Formula, Symmetry, experiment, Theory, Remark, Theoretical VBM–CBM gap [eV]
Fe3Se8, R-3, -, DFT-r2SCAN, -, 0.00
Cu2S4ZnZr, I-42m, -, DFT-HSE06, -, 2.14
Sr2Au4Zn3In, P-4m2, -, DFT-r2SCAN, -, 0.00
Ni3Zr2, Fdd2, -, DFT-r2SCAN, -, 0.00
Pt3Bi4, C2/m, -, r²SCAN+rVV10, -, 0.00
AlPdZn, I4mm, -, DFT-r2SCAN, -, 0.00
MnP2O8, C2/c, -, DFT-HSE06, -, 3.36
AgF6Tc, R-3, -, DFT-r2SCAN, -, 0.00
BiCaO6Sr2, R-3, -, DFT-HSE06, -, 0.00
Na6Co(SO4)4·4H2O, P-1, -, DFT-HSE06, -, 5.11
Br12IrTb7, R-3, -, r²SCAN+rVV10, 4f levels left out, 0.24
As2Cs2F10O, P21/m, -, DFT-HSE06, -, 6.77
MoO2(OH)2·H2O, Pc, -, r²SCAN+rVV10, -, 2.94
UOBr4, I4/m, -, DFT-HSE06, -, 2.18
FeIrPdRh, P4mm, -, DFT-r2SCAN, -, 0.00
H8IrO8Sr2, P21/c, -, DFT-HSE06, -, 2.14
C14H8Cl3N3O5Pb, P-1, -, r²SCAN+rVV10, -, 3.05
Dy2LaRb3Te6, C2/m, -, r²SCAN+rVV10, 4f levels left out, 1.71
silicon(IV) oxide, I4/mcm, "SiO2 (α-quartz, P3121): band gap = 8.9 eV", DFT-HSE06, -, 7.26
Cl4F2PaRb2, C2/m, -, DFT-HSE06, -, 3.35
CaMn2O6Pu, R3, -, DFT-HSE06, -, 0.00
NiRuScY, F-43m, -, DFT-r2SCAN, -, 0.00
La3S8Tl3U, R-3m, -, DFT-HSE06, -, 2.42
SrV2O6, C2/m, -, DFT-r2SCAN, -, 3.27
Br6NpRb, C2/m, -, DFT-HSE06, -, 1.44
Mn2O24P6V3W, P1, -, DFT-HSE06, -, 2.15
Co2Ni3Ti4, C2/m, -, DFT-r2SCAN, -, 0.00
dicobalt nitride, Pnnm, -, DFT-HSE06, -, 0.51
C17H17BrO4, P-1, -, DFT-HSE06, -, 4.22
Cr8Cu3NiSe16, R3m, -, DFT-HSE06, -, 0.00
PbSb2O6-type strontium metaantimonate, P-31m, "band gap = 5.0 eV (powder, optical)", GW (G₀W₀@r²SCAN), -, 5.68
Br6CsMoTl, P-31c, -, DFT-HSE06, -, 1.07